| Compound | Symmetry | Case | Method | Remark | Result | observed |
|---|---|---|---|---|---|---|
| ordered Ga0.25Al0.75As | P2/m, monoclinic | - | PBE | - | density of states within about 0.4 eV of the Fermi energy 0.330 states/eV per atom | - |
| ordered In0.5Ga0.5S | P3m1, trigonal | - | MACE-MPA-0+D3(BJ) (machine-learned potential) | - | wavenumber of the lowest-lying optical phonon at the Brillouin zone centre (negative if imaginary) 22.98 1/cm | - |
| ordered In0.5Ga0.5N | I-42d, tetragonal | (110)-oriented surface, film thickness 5.1 Å | PBE | - | specific surface energy 1.5 J/m2 | - |
| CoNiAl2 | Pmm2, orthorhombic | (110)-oriented surface, film thickness 4.3 Å | PBE | - | specific surface energy 1.3 J/m2 | - |
| zinc blende BN | - | (110)-oriented surface, film thickness 5.1 Å | MACE-MPA-0 (machine-learned potential) | - | specific surface energy 2.6 J/m2 | - |
| alpha-WB | I41/amd | (110) surface, 6.6 Å film | rev-vdW-DF2 | doubtful: it includes the strain energy of another functional's geometry | specific surface energy 2.7 J/m2 | - |
| ordered Sb2Se1.5Te1.5 | P1, triclinic | neutral Sb vacancy defect (Vac_Sb) (site 2 of 4), calculated in a cell of 30 atoms | r2SCAN+D3(BJ) | - | mean outward NN displacement Δr around the defect -0.043 angstrom; maximum host-atom displacement 0.324 angstrom | - |
| Ga2AlN3 | Cmc21, orthorhombic | neutral N vacancy defect (Vac_N) (site 3 of 3), calculated in a cell of 24 atoms | r2SCAN+rVV10 | - | theoretical maximum gap around the Fermi energy 2.292 eV; theoretical E_LUMO − E_HOMO 0.000 eV | Ga2AlN3 (alloy, P63mc): band gap 4.09 eV (film, photoluminescence peak) |
| GeSi2 | P3m1, trigonal | (11-20)-oriented surface, 7.8 Å layer with hydrogen surface passivation | r2SCAN+rVV10 | - | surface energy referenced to the bulk and molecular H2 0.301 J/m2 | - |
| ZrSSe | R3m, rhombohedral | 2D sheet, 1-layer | LDA | doubtful | E_vac − E_CBM 6.0 eV | - |
| geversite (PtSb2) | - | neutral N interstitial defect (N_i), calculated in a cell of 24 atoms | r2SCAN | - | maximum host-atom displacement 0.599 angstrom | - |
| matlockite (PbFCl) | P4/nmm | (100) surface, 4.1 Å film | LDA | - | VBM depth below vacuum 7.2 eV | - |
| NiAs-type VP | - | (10-10)-oriented surface, film thickness 8.1 Å | PBE | - | theoretical energy gap 0.0 eV | - |
| B2 FeAl | - | (110)-oriented surface, film thickness 8.0 Å | PBEsol | - | net magnetic moment μ 0.7 μB/atom | - |
| W | - | (111)-oriented surface, film thickness 15.6 Å | r2SCAN+SOC | - | DOS at E_F 0.394 states/eV per atom | - |
| LaCu2Ni3 | P6/mmm, hexagonal | - | LDA | - | density of states within about 0.4 eV of the Fermi energy 0.617 states/eV per atom; mixing energy relative to LaNi5 and LaCu5 in the P6/mmm structure -16.28 meV per atom | - |